Simulation summary

HfB in Fm-3m, No. 225, with the lattice vectors of HfC by r2SCAN meta-GGA → average nearest-neighbor distance ⟨d<sub>NN</sub>⟩ 2.317 Å, mean bond length between the B site and its 6 nearest neighbours 2.317 Å
TiSiO<sub>4</sub> in F-43m, No. 216 by GGA-PBEsol → E<sub>form</sub> -2.96 eV atom⁻¹
face-centered cubic Ru by GGA-PBE → average volume per atom 13.9 Å³ per atom [experiment: Ru (P63/mmc): volume 13.55 Å³/atom (diffraction)]
Sr<sub>2</sub>ZrRuO<sub>6</sub> in I4/m, No. 87, 3 GPa by GGA-PBEsol → average volume per atom 12.6 Å³ per atom
Ba3HfSn2S9 in Cmmm by PET-OMat-S (machine-learned potential) → lowest optical phonon frequency at Γ (imaginary shown as negative) -83.79 cm^-1
RuFeTe2Se2 in P2/m, ε_biax = +1.5% in the (100) plane by GGA-PBE (remark: doubtful) → energy difference ΔE with respect to the unstrained lattice 5.782 meV per atom, average of the two in-plane principal stresses (tension taken as positive) 3.073 GPa
rock-salt TiC in Fm-3m, No. 225 by GFN1-xTB (tight binding) → average volume per atom 9.8 Å³ per atom [experiment: volume 10.13 Å³/atom (diffraction)]
Lu<sub>2</sub>Ge<sub>2</sub>O<sub>5</sub> in P-3m1, No. 164, 3 GPa by r2SCAN meta-GGA → effective mass of electrons 0.38 m₀
Ti<sub>3</sub>Co<sub>2</sub>Al<sub>2</sub> in C2/m, No. 12 by GGA-PBE → average DOS within approximately ±0.2 eV of the Fermi level 0.868 states/eV per atom
InScN<sub>2</sub> in P3m1, No. 156, (0001) in-plane biaxial strain of +2% by GGA-PBEsol → average volume per atom 14.9 Å³ per atom
Nb<sub>4</sub>CN<sub>3</sub> in P-3m1, No. 164, +1.5% [0001] uniaxial strain by GGA-PBEsol → average DOS within approximately ±0.2 eV of the Fermi level 0.349 states/eV per atom, energy difference ΔE with respect to the unstrained lattice 2.484 meV per atom, σ (uniaxial, tension positive) 4.993 GPa
In<sub>4</sub>PAs<sub>2</sub>Sb in Pm, No. 6 by PET-MAD-S 1.6 (machine-learned potential) → Debye temperature from elastic constants 229.7 K
MgZrRuIn in P4mm, No. 99, +1.5% [110] uniaxial strain by PET-MAD-S 1.6 (machine-learned potential) → energy difference ΔE with respect to the unstrained lattice 1.383 meV per atom, σ (uniaxial, tension positive) 1.660 GPa
Ga<sub>2</sub>AlN<sub>3</sub> in Cc, No. 9, (001) in-plane biaxial strain of -3%, no out-of-plane cell relaxation by GGA-PBE → computed VBM–CBM gap 2.63 eV [experiment: Ga2AlN3 (alloy, P63mc): band gap 4.09 eV (film, photoluminescence peak)]
Ag<sub>7</sub>VO<sub>6</sub> in R3, No. 146 by PBE+U → average volume per atom 15.7 Å³ per atom
Pt in Fm-3m, No. 225 by AM05 → c<sub>44</sub> 82.21 GPa, Poisson's ratio ν<sub>H</sub> in the Hill approximation 0.390, polycrystalline longitudinal sound velocity 4.210 km/s, transverse sound velocity v<sub>t</sub> of the polycrystalline aggregate 1.787 km/s, Debye temperature from elastic constants 244.5 K [experiment: C44 76.5 GPa (single crystal, 300 K), Poisson's ratio 0.38 (polycrystal, 295 K), longitudinal speed of sound 4.075 km/s (298 K), transverse speed of sound 1730 m/s (293 K), Debye temperature 234 K (0 K)]
zinc-blende CdSe in F-43m, No. 216, +3% [001] uniaxial strain by PET-OMat-S (machine-learned potential) (remark: without LO-TO splitting) → top zone-centre optical mode 156 cm^-1 [experiment: unstrained CdSe (zincblende, F-43m): zone-centre TO phonon 169 cm⁻¹ (300 K)]
MnSiN<sub>2</sub> in Pna2<sub>1</sub>, No. 33 by LAK → maximum local spin moment 4.293 Bohr magnetons
TaNb<sub>2</sub>AsO<sub>10</sub> in Pm, No. 6, -2% [010] uniaxial strain by SCAN → effective mass of electrons 0.75 m₀
Sr2ZrSnO6 in I4/m, +0.8% uniaxial strain along [001] by GGA-PBEsol (remark: without LO-TO splitting) → top zone-centre optical mode 770 cm^-1
Be<sub>2</sub>Zn<sub>2</sub>STe<sub>3</sub> in Cm, No. 8, (001) in-plane biaxial strain of +2% by r²SCAN+D3(BJ) → computed minimum direct energy gap 1.723 eV
MnNiF<sub>4</sub> in Cmmm, No. 65, -2.4% [100] uniaxial strain by PET-OMat-S (machine-learned potential) → average volume per atom 12.4 Å³ per atom
cubic SrTiO<sub>3</sub> by GGA-PBE → computed minimum direct energy gap 2.174 eV [experiment: smallest direct gap 3.75 eV (perovskite, ellipsometry)]
Al4P2AsSb in Cm by GFN1-xTB (tight binding) → Debye temperature from elastic constants 287.7 K
HfNbO4 in P-4m2, +1.5% uniaxial strain along [100] by r2SCAN meta-GGA → average DOS within approximately ±0.2 eV of the Fermi level 0.663 states/eV per atom
MnPtGa in P6<sub>3</sub>/mmc, No. 194, +1% [1-100] uniaxial strain by GGA-PBEsol → net magnetic moment μ 1.13 Bohr magnetons per atom [experiment: MnPtGa (P63/mmc): net moment 1.1 μB/atom (saturated by a field of about 0.5 T along c, from 2 to 50 K, by magnetometry, on a single crystal)]
Ga3InAlN5 in Cm by PET-OMAD-S+D3(BJ) (machine-learned potential) → B<sub>0</sub> 186 GPa
Hf<sub>2</sub>Si<sub>2</sub>SeS in P4mm, No. 99, +1% [001] uniaxial strain by HSE06 hybrid DFT → computed VBM–CBM gap 0.00 eV
ReSSe in P6<sub>3</sub>mc, No. 186 by PBE+D3(BJ) → average volume per atom 17.8 Å³ per atom
ZnGeN<sub>2</sub> in R-3m, No. 166 by PET-OMAD-S (machine-learned potential) (remark: without LO-TO splitting) → top zone-centre optical mode 618 cm^-1 [experiment: ZnGeN2 (Pna21): highest zone-centre phonon 785.9 cm⁻¹ (single crystal, polarized micro-Raman)]
cubic RbPbBr<sub>3</sub>, with the lattice vectors of CsPbBr<sub>3</sub> by MACE-MPA-0 (machine-learned potential) → B<sub>0</sub> 19 GPa
BeCd<sub>2</sub>HgSe<sub>4</sub> in Pmm2, No. 25 by MACE-MPA-0+D3(BJ) (machine-learned potential) → lowest optical phonon frequency at Γ (imaginary shown as negative) 17.74 cm^-1